At the GGA-PBEsol level, ZrSnSe2S2 (P-4) (2 + 2 superlattice) shows a B_0 of 12 GPa.
At the MACE-MPA-0 (machine-learned potential) level, Y2SnGe (C2/m) (4 + 4 superlattice) shows a volume of 25.3 Å³/atom.
At the HSE06 level, AgCu6In (P-6m2) (remark: doubtful: the k-mesh, or the interpolation on it, may be too coarse) shows a density of states within about 0.4 eV of the Fermi energy of 0.185 states/eV per atom.
At the HISS level, a 2D sheet of CrSCl (two layers, turned 180°, Cl over Cl) (remark: doubtful) shows a CBM depth below vacuum of 5.68 eV.
At the PBEsol0 level, antiperovskite Sr3SnO shows a volume of 26.4 Å³/atom.
According to r²SCAN, powellite (CaMoO4) has a mass per unit volume of 4.253 g/cc, a nearest-neighbor distance averaged over all atoms of 1.891 Å, a lattice parameter along the a axis of 5.236 Å, a unit-cell parameter c of 11.39 Å and a Ca–neighbour distance averaged over the 8 closest atoms of 2.458 Å. Experimentally, it has a density of 4.3 g/cm³ (powellite) and a = 5.224, c = 11.428 Å (298 K, diffraction).
At the PET-OMat-S (machine-learned potential) level, Fe4Co2SiGe (#115) (1 + 1 superlattice) shows a Hill-averaged shear modulus G_H of 91.97 GPa, a Young's modulus E in the Hill approximation of 241.6 GPa, a ν_VRH of 0.313, a longitudinal sound velocity v_l (polycrystalline) of 6.476 km/s, a transverse elastic wave velocity in the polycrystal of 3.376 km/s and a Debye temperature derived from elastic moduli of 500.1 K.
According to r2SCAN+D3(BJ), Al2SeSCl2 (#6) has a threshold energy for strong absorption (10 per micrometer) of 5.022 eV, a reflectance (589 nm) of 12.19 %, a refractive index at a wavelength of 589 nm of 2.072, an optical constant k at λ = 589 nm of 0.000, a refractive index at a wavelength of 193 nm of 2.757 and an optical constant k at λ = 193 nm of 1.616.